When SrO2 (I4/mmm) is measured, the volume is 13.76 Å³/atom (diffraction). Within r2SCAN meta-GGA, SrO2 (Immm) is found to have an atomic volume of 15.2 Å^3/atom.
KTi2As2O (I4/mcm) was studied in r2SCAN meta-GGA, where its net magnetization equals 0.00 Bohr magnetons per atom.
Within r2SCAN+U, Ni₈Cr₂O₁₁ (P3̄, #147) is found to have a formation energy of -1.49 eV atom⁻¹.
Within RPBE, a (001) slab of Fe₂RhPt₂Al (P2/m, #10) (slab: large) is found to have a DFT (RPBE) adsorption energy for O* of 0.23 eV.
Within r2SCAN+rVV10, Bi₁₅MoAs₈S₁₂ (P3m1, #156) is found to have a shear modulus G of 28 GPa and a Young's modulus (Y) of 70 GPa.
Within r2SCAN meta-GGA, the (110) surface of Ti3PtN (Pm-3m) is found to have a specific surface energy of 2.36 J m⁻².
Within r2SCAN meta-GGA, the (110) surface of CoIr2 (Immm) is found to have a specific surface energy of 2.29 J m⁻².
LiZr₆Zn₇ (R3̄, #148) was studied in r2SCAN meta-GGA, where its B_0 equals 95 GPa.
Within r2SCAN+rVV10, Pt₃Te₂ (R3̄m, #166) is found to have a density ρ of 12.78 g/cc, a formation energy with respect to competing phases of 92 meV per atom, an atomization energy per atom of 4.88 eV atom⁻¹ and a N(E_F) of 0.49 per eV per atom.
TaNbC (Pca2₁, #29) was studied in r2SCAN meta-GGA, where its shear modulus G equals 132 GPa and its Young's modulus (Y) equals 340 GPa.
Within r2SCAN+U, Ni₂Al₂O₂(AsO₃)(AsO₄) (P1̄, #2) is found to have a shear modulus G of 70 GPa and a Young's modulus (Y) of 174 GPa.
Within r2SCAN meta-GGA, V₂SiO₄ (Pmma, #51) is found to have a largest local moment of 2.09 μB, a magnetisation μ_0M of 0.00 T and a ferromagnetic stabilization energy relative to the lowest competing magnetic order of -339.1 meV per magnetic atom.
Experimentally, Dy2O3 (Ia-3) has a shear modulus of 65 GPa (ceramic, 298 K, extrapolated to zero porosity) and a Young's modulus of 170.5 GPa (ceramic, pore-free). Within r2SCAN meta-GGA, C-type Dy₂O₃ is found to have a shear modulus G of 68 GPa and a Young's modulus (Y) of 177 GPa.
Within r2SCAN meta-GGA, a (100) slab of Hf₂₆N₃₅ (C2/m, #12) is found to have a specific surface energy of 1.29 J m⁻².
BaBi2O4 (C2/c) was studied in r2SCAN+U, where its net magnetization equals 0.00 Bohr magnetons per atom.
Ba₄La₂Fe₃GaO₁₂F₂ (P4mm, #99) was studied in r2SCAN+U, where its B_0 equals 122 GPa.